Calculated properties

We ran DFT-HSE06 on Ti8O13 (R-3) and found that its calculated minimum direct band gap is 0.63 eV.
When Sb2S3 (Fd-3m) is calculated with HSE06+D3, the calculated minimum direct band gap is 2.52 eV, the ρ is 3.78 g/cc and the E_hull (compound itself excluded from the hull) is 172 meV atom⁻¹. As measured, Sb2S3 (Pnma) has a smallest direct gap of 1.72 eV (single crystal, optical absorption). As measured, Sb2S3 (stibnite, Pnma) has a density of 4.56 g/cm³.
We ran DFT-HSE06 on Ca2BiScO6 (P21/c) and found that its calculated minimum direct band gap is 3.88 eV and its calculated band gap with SOC is 3.76 eV.
We ran r²SCANh on Ba2In2O5 (Ima2) and found that its calculated minimum direct band gap is 2.13 eV, its calculated band gap with SOC is 2.13 eV, its ρ is 6.38 g/cc and its E_hull (compound itself excluded from the hull) is 0 meV atom⁻¹. Experiment gives it an optical gap of 2.94 eV (at an unstated temperature, by diffuse reflectance spectroscopy, on a polycrystal).